InSnF3 [Cm] was studied in r2SCAN+rVV10, where its average volume per atom equals 19.2 Å^3/atom.

Cs2In4O7 [P-31m] was studied in DFT (r2SCAN), where its average volume per atom equals 16.3 Å^3/atom.

Within hybrid DFT (HSE06), Sr6PbO8 [Fm-3m] is found to have an average volume per atom of 17.6 Å^3/atom.

Within r2SCAN0, Rb16Hg7PdF32 [P4/mmm] is found to have an average volume per atom of 20.0 Å^3/atom.

Y5BS4 [I4/m] was studied in r2SCAN+rVV10, where its average volume per atom equals 20.8 Å^3/atom.

Y4IrIn [F-43m] was studied in DFT-PBEsol, where its average volume per atom equals 25.7 Å^3/atom.

Within DFT (r2SCAN), Pd4Ag3 [R-3m] is found to have an average volume per atom of 15.8 Å^3/atom.

LaPtAu2 [C2/c] was studied in r2SCAN+rVV10, where its average volume per atom equals 21.3 Å^3/atom.

Within DFT-PBEsol, Zr7Pd16TlGa8 [Fm-3m] is found to have an average volume per atom of 16.2 Å^3/atom.

Within DFT (r2SCAN), SnTe5 [P2/m] is found to have an average volume per atom of 33.1 Å^3/atom.

Within DFT (r2SCAN), AgMgGaTe3 [I-42d] is found to have an average volume per atom of 31.6 Å^3/atom.

ZnRuO4 [Cmmm] was studied in DFT (r2SCAN), where its average volume per atom equals 10.6 Å^3/atom.

Tl2GeO3 [Cmc21] was studied in DFT (r2SCAN), where its average volume per atom equals 18.8 Å^3/atom.

Within r2SCANh, LiCu15Ga16Te16S16 [P1] is found to have an average volume per atom of 22.7 Å^3/atom.

Within DFT (r2SCAN), BaCuO2 [Cmcm] is found to have an average volume per atom of 16.5 Å^3/atom.

Within DFT (r2SCAN), Mg3Si4O10F2 [P-1] is found to have an average volume per atom of 12.0 Å^3/atom.

Within DFT (r2SCAN), CaZn2 [P63/mmc] is found to have an average volume per atom of 19.5 Å^3/atom.

Within DFT (r2SCAN), Tl3Cu3Ta2S8 [C2] is found to have an average volume per atom of 25.1 Å^3/atom.

Within DFT (r2SCAN), pinchite (Hg5O4Cl2) is found to have an average volume per atom of 19.2 Å^3/atom. When it is measured, the volume is 18.49 Å³/atom (diffraction).

Within r2SCAN+rVV10, OsPS [P21/c] is found to have an average volume per atom of 15.1 Å^3/atom.

Within r2SCAN+U+rVV10, Ti2VO6 [P42/mnm] is found to have an average volume per atom of 10.2 Å^3/atom.

Sc6Ni24Ge12B [P2/m] (ISPIN = 1) was studied in DFT (r2SCAN), where its average volume per atom equals 13.1 Å^3/atom.

Within r2SCAN+rVV10, Lu2MgS4 thiospinel is found to have an average volume per atom of 23.2 Å^3/atom. Experiment gives Lu2MgS4 (Fd-3m) a volume of 23.44 Å³/atom (diffraction).

Within DFT (r2SCAN), ZrRh [Pnma] is found to have an average volume per atom of 18.1 Å^3/atom. In the lab, ZrRh (Pnma) shows a volume of 19.66 Å³/atom (diffraction).

BaCuS3 [P21/c] was studied in r2SCANh, where its average volume per atom equals 24.6 Å^3/atom.

Sc2TcSi2 [P4/mbm] was studied in DFT (r2SCAN), where its average volume per atom equals 16.6 Å^3/atom.

Ti2Ni3Si [P63/mmc] was studied in DFT (r2SCAN), where its average volume per atom equals 12.4 Å^3/atom.

LuMnSn2 [P21/m] was studied in DFT (r2SCAN), where its average volume per atom equals 23.3 Å^3/atom.

Within DFT (r2SCAN), BaCu4As3 [P4/mmm] is found to have an average volume per atom of 18.8 Å^3/atom.

Cs2LiVO4 [Cmc21] was studied in r2SCAN+rVV10, where its average volume per atom equals 18.4 Å^3/atom. In the lab, it shows a volume of 19.02 Å³/atom (diffraction).

Ti3NiZn2 [P-3m1] was studied in r2SCAN+rVV10, where its average volume per atom equals 14.6 Å^3/atom.

Within r2SCAN+rVV10, Ruddlesden–Popper Sr3Ti2O7 [I4/mmm] is found to have an average volume per atom of 12.8 Å^3/atom. As measured, it has a volume of 12.92 Å³/atom (diffraction).